DFT results

[PBEsol] A15 Ta3Sn: lattice parameter along the a axis = 5.263 angstrom, crystal density = 15.07 g/cm³, mean nearest-neighbour (NN) spacing = 2.709 angstrom, minimum distance from Ta to its nearest neighbors = 2.632 angstrom, maximum first-shell bond length around tantalum = 3.223 angstrom; vs experiment: a = 5.28 Å (A15)
[PBEsol] WAg [Cmmm]: lattice parameter along the a axis = 3.019 angstrom, unit cell dimension b = 4.390 angstrom, c-axis lattice parameter = 4.864 angstrom, crystal density = 15.03 g/cm³, mean nearest-neighbour (NN) spacing = 2.664 angstrom, shortest W nearest-neighbor distance = 2.664 angstrom
[r²SCAN] GeSc2SeTe3 [Imm2], at 3 GPa: lattice parameter along the a axis = 5.702 angstrom, unit cell dimension b = 5.787 angstrom, c-axis lattice parameter = 11.21 angstrom, crystal density = 5.606 g/cm³, mean nearest-neighbour (NN) spacing = 2.743 angstrom, average Sc-site bond length (6 nearest neighbors) = 2.855 angstrom
[PBE] ScAgC2 [P4/nmm]: lattice parameter along the a axis = 3.617 angstrom, c-axis lattice parameter = 7.940 angstrom, crystal density = 5.653 g/cm³, mean nearest-neighbour (NN) spacing = 1.810 angstrom, minimum distance from Ag to its nearest neighbors = 2.422 angstrom, maximum first-shell bond length around silver = 2.558 angstrom
[r²SCAN] hexagonal ordered CdS0.5Se0.5 [P-6m2, hexagonal], -1.2% biaxial strain in the (0001) plane: lattice parameter along the a axis = 3.886 angstrom, c-axis lattice parameter = 6.629 angstrom, crystal density = 6.434 g/cm³, mean nearest-neighbour (NN) spacing = 2.774 angstrom, minimum distance from Cd to its nearest neighbors = 2.759 angstrom, maximum first-shell bond length around cadmium = 3.417 angstrom
[r²SCAN+D3(BJ)] Janus SnSSe, P3m1 order with 50% unlike pairs: lattice parameter along the a axis = 3.743 angstrom, c-axis lattice parameter = 30.41 angstrom, crystal density = 5.169 g/cm³, mean nearest-neighbour (NN) spacing = 2.628 angstrom
[PBE+D3(BJ)] trigonal GaB3N2P2 [P3m1, trigonal]: lattice parameter along the a axis = 2.579 angstrom, c-axis lattice parameter = 15.77 angstrom, crystal density = 3.511 g/cm³, mean nearest-neighbour (NN) spacing = 1.847 angstrom
[PBE+U] cubic Gd3Pd20As6 [Fm-3m, cubic]: lattice parameter along the a axis = 12.58 angstrom
[PBEsol] tetragonal CoNiAl2 [P4/mmm, tetragonal], at 4.5 GPa: lattice parameter along the a axis = 2.801 angstrom, c-axis lattice parameter = 5.727 angstrom, crystal density = 6.342 g/cm³, mean nearest-neighbour (NN) spacing = 2.438 angstrom, minimum distance from Ni to its nearest neighbors = 2.456 angstrom, maximum first-shell bond length around nickel = 2.456 angstrom
[PBE] rhombohedral Al2CS [R-3m, rhombohedral], +1% uniaxial strain along [1-100]: lattice parameter along the a axis = 3.229 angstrom, c-axis lattice parameter = 16.46 angstrom, crystal density = 3.306 g/cm³, mean nearest-neighbour (NN) spacing = 2.219 angstrom, minimum distance from Al to its nearest neighbors = 2.118 angstrom, maximum first-shell bond length around aluminum = 2.141 angstrom
[PBEsol] Ni7Si4 [P-6m2], +1% biaxial strain in the (0001) plane: lattice parameter along the a axis = 3.860 angstrom, c-axis lattice parameter = 9.641 angstrom, crystal density = 6.985 g/cm³, mean nearest-neighbour (NN) spacing = 2.296 angstrom, minimum distance from Si to its nearest neighbors = 2.228 angstrom, maximum first-shell bond length around silicon = 2.541 angstrom
[rev-vdW-DF2] orthorhombic AlB2P3 [Cmcm, orthorhombic], at 2 GPa: lattice parameter along the a axis = 3.368 angstrom, unit cell dimension b = 18.27 angstrom, c-axis lattice parameter = 6.538 angstrom, crystal density = 2.336 g/cm³, mean nearest-neighbour (NN) spacing = 1.911 angstrom, minimum distance from B to its nearest neighbors = 1.841 angstrom
[PBE] tetragonal Cs2SnGeI6 [P4/m, tetragonal], -3% uniaxial strain along [001]: lattice parameter along the a axis = 8.669 angstrom, c-axis lattice parameter = 6.059 angstrom, crystal density = 4.444 g/cm³, mean nearest-neighbour (NN) spacing = 3.226 angstrom, minimum distance from Ge to its nearest neighbors = 3.008 angstrom, maximum first-shell bond length around germanium = 3.029 angstrom
[PBEsol] monoclinic ordered Ge0.75Si0.25O2 [P2, monoclinic]: lattice parameter along the a axis = 4.265 angstrom, unit cell dimension b = 5.273 angstrom, c-axis lattice parameter = 4.718 angstrom, crystal density = 5.853 g/cm³, mean nearest-neighbour (NN) spacing = 1.826 angstrom, lattice parameter β (conventional cell) = 90.67 °
[LDA] orthorhombic CrMnTe2 [Pnnm, orthorhombic], +0.75% biaxial strain in the (001) plane: lattice parameter along the a axis = 5.945 angstrom, unit cell dimension b = 6.721 angstrom, c-axis lattice parameter = 3.824 angstrom, crystal density = 7.872 g/cm³, mean nearest-neighbour (NN) spacing = 2.671 angstrom, minimum distance from Te to its nearest neighbors = 2.669 angstrom
[PBE] ZnO [P42/mnm]: lattice parameter along the a axis = 5.623 angstrom, c-axis lattice parameter = 3.287 angstrom, crystal density = 5.202 g/cm³, mean nearest-neighbour (NN) spacing = 1.971 angstrom, minimum distance from Zn to its nearest neighbors = 1.971 angstrom, maximum first-shell bond length around zinc = 2.042 angstrom; vs experiment: ZnO (hexagonal, P63mc): density 5.66 g/cm³
[PBEsol] cubic CuRuCoNi [F-43m, cubic]: lattice parameter along the a axis = 5.721 angstrom, crystal density = 10.01 g/cm³, mean nearest-neighbour (NN) spacing = 2.477 angstrom
[PBEsol] orthorhombic SnGeSi2O8 [Imm2, orthorhombic], +2% biaxial strain in the (010) plane: lattice parameter along the a axis = 6.288 angstrom, unit cell dimension b = 6.276 angstrom, c-axis lattice parameter = 5.863 angstrom, crystal density = 5.390 g/cm³, mean nearest-neighbour (NN) spacing = 1.826 angstrom, minimum distance from O to its nearest neighbors = 1.775 angstrom
[PBEsol] monoclinic ordered Pd2Ge0.5Si0.5 [C2/m, monoclinic]: lattice parameter along the a axis = 7.197 angstrom, unit cell dimension b = 3.937 angstrom, c-axis lattice parameter = 7.176 angstrom, crystal density = 9.328 g/cm³, mean nearest-neighbour (NN) spacing = 2.445 angstrom, lattice parameter β (conventional cell) = 112.8 °
[PBEsol] orthorhombic NaHZnSiO4 [P212121, orthorhombic], +2.25% biaxial strain in the (100) plane: lattice parameter along the a axis = 5.085 angstrom, unit cell dimension b = 7.831 angstrom, c-axis lattice parameter = 9.545 angstrom, crystal density = 3.171 g/cm³, mean nearest-neighbour (NN) spacing = 1.612 angstrom, minimum distance from Na to its nearest neighbors = 2.448 angstrom
[PBEsol] rhombohedral ordered CoGe0.125Si0.875 [R3, rhombohedral]: lattice parameter along the a axis = 6.229 angstrom, c-axis lattice parameter = 15.31 angstrom, crystal density = 7.171 g/cm³, mean nearest-neighbour (NN) spacing = 2.300 angstrom
[PBE+D3(BJ)] tetragonal Pb2Zn3P2O2 [I4/mmm, tetragonal]: lattice parameter along the a axis = 4.052 angstrom, c-axis lattice parameter = 18.02 angstrom, crystal density = 7.905 g/cm³, mean nearest-neighbour (NN) spacing = 2.361 angstrom, minimum distance from Pb to its nearest neighbors = 2.613 angstrom, maximum first-shell bond length around lead = 2.613 angstrom
[PBEsol] orthorhombic Sr2HfTiO6 [Pmm2, orthorhombic], +1.2% biaxial strain in the (001) plane: lattice parameter along the a axis = 4.059 angstrom, unit cell dimension b = 8.028 angstrom, c-axis lattice parameter = 4.024 angstrom, crystal density = 6.301 g/cm³, mean nearest-neighbour (NN) spacing = 2.099 angstrom, minimum distance from Ti to its nearest neighbors = 1.844 angstrom
[PBE] laffittite (AgHgAsS3), -1% biaxial strain in the (001) plane: lattice parameter along the a axis = 6.717 angstrom, unit cell dimension b = 11.40 angstrom, c-axis lattice parameter = 7.942 angstrom, crystal density = 5.678 g/cm³, mean nearest-neighbour (NN) spacing = 2.366 angstrom, minimum distance from As to its nearest neighbors = 2.277 angstrom; vs experiment: AgHgAsS3 (Cc): a = 6.643, c = 7.732 Å (X-ray diffraction, on the paper's own axes); unstrained AgHgAsS3 (laffittite, Cc): density 6.11 g/cm³
[PBEsol] monoclinic YSc2Ga3N6 [C2, monoclinic], +0.5% biaxial strain in the (010) plane: lattice parameter along the a axis = 5.544 angstrom, unit cell dimension b = 9.264 angstrom, c-axis lattice parameter = 5.517 angstrom, crystal density = 5.929 g/cm³, mean nearest-neighbour (NN) spacing = 2.128 angstrom, minimum distance from N to its nearest neighbors = 2.053 angstrom
[PBE] Ta10Ge3Si3 [Fmm2], +3% uniaxial strain along [001]: lattice parameter along the a axis = 5.139 angstrom, unit cell dimension b = 14.11 angstrom, c-axis lattice parameter = 14.72 angstrom, crystal density = 13.14 g/cm³, mean nearest-neighbour (NN) spacing = 2.643 angstrom, minimum distance from Ta to its nearest neighbors = 2.566 angstrom
[PBE] monoclinic Ni2Cu3Al [Pm, monoclinic], +1.2% biaxial strain in the (001) plane: lattice parameter along the a axis = 4.417 angstrom, unit cell dimension b = 2.658 angstrom, c-axis lattice parameter = 12.50 angstrom, crystal density = 7.586 g/cm³, mean nearest-neighbour (NN) spacing = 2.511 angstrom, minimum distance from Ni to its nearest neighbors = 2.449 angstrom
[r²SCAN] Ge4SeTe3 [C2/m]: lattice parameter along the a axis = 13.80 angstrom, unit cell dimension b = 4.164 angstrom, c-axis lattice parameter = 7.199 angstrom, crystal density = 6.132 g/cm³, mean nearest-neighbour (NN) spacing = 2.904 angstrom, lattice parameter β (conventional cell) = 99.97 °
[PBEsol] trigonal WMoCSi [P3m1, trigonal], +2% biaxial strain in the (0001) plane: lattice parameter along the a axis = 3.021 angstrom, c-axis lattice parameter = 6.422 angstrom, crystal density = 10.47 g/cm³, mean nearest-neighbour (NN) spacing = 2.292 angstrom, minimum distance from Mo to its nearest neighbors = 2.231 angstrom, maximum first-shell bond length around molybdenum = 2.231 angstrom
[PBEsol] CoCuSi2 [Pmc21], +2% biaxial strain in the (001) plane: lattice parameter along the a axis = 3.393 angstrom, unit cell dimension b = 5.759 angstrom, c-axis lattice parameter = 5.078 angstrom, crystal density = 5.980 g/cm³, mean nearest-neighbour (NN) spacing = 2.285 angstrom, minimum distance from Si to its nearest neighbors = 2.249 angstrom
[PBE+D3(BJ)] HfTe2 [P-3m1]: lattice parameter along the a axis = 3.883 angstrom, c-axis lattice parameter = 6.559 angstrom, crystal density = 8.408 g/cm³, mean nearest-neighbour (NN) spacing = 2.870 angstrom; vs experiment: a = 3.951, c = 6.658 Å
[r²SCAN] monoclinic Mg5Zn2O7 [C2/m, monoclinic], +1.5% uniaxial strain along [010]: lattice parameter along the a axis = 9.419 angstrom, unit cell dimension b = 4.284 angstrom, c-axis lattice parameter = 6.645 angstrom, crystal density = 4.557 g/cm³, mean nearest-neighbour (NN) spacing = 2.092 angstrom, minimum distance from O to its nearest neighbors = 2.085 angstrom